N12 gives the (101) surface of CaNi2Cu4 (space group I4/mmm) (11.3 Å film) a computed electronic band gap of 0.00 eV. HSE06 predicts that TaTi2O6 (space group P-31m) has a computed electronic band gap of 0.00 eV. HSE06 predicts that half-Heusler VRuSb has a computed electronic band gap of 1.18 eV. HSE06 gives YBiO3 (space group R-3, No. 148) a computed electronic band gap of 4.01 eV. In the lab, YBiO3 (defective fluorite-type cubic, Fm-3m) shows a smallest direct gap of 3.6 eV (film, spectroscopic ellipsometry and optical transmission). LAK predicts that Al5GaP4As2 (space group Cm, No. 8) has a computed electronic band gap of 2.07 eV. HISS gives a film, in (110) orientation, of Cu4Al (≈12-Å-thick layer, film plane {210} in the underlying cubic frame, outermost Cu exchanged for Ni) a computed electronic band gap of 0.00 eV. HISS gives the (110) face of ScSbSe (space group P4/nmm, No. 129) (8.0-Å-thick slab) a computed electronic band gap of 0.00 eV. HSE06 gives Pd5Ni (space group P4/mmm) a computed electronic band gap of 0.00 eV.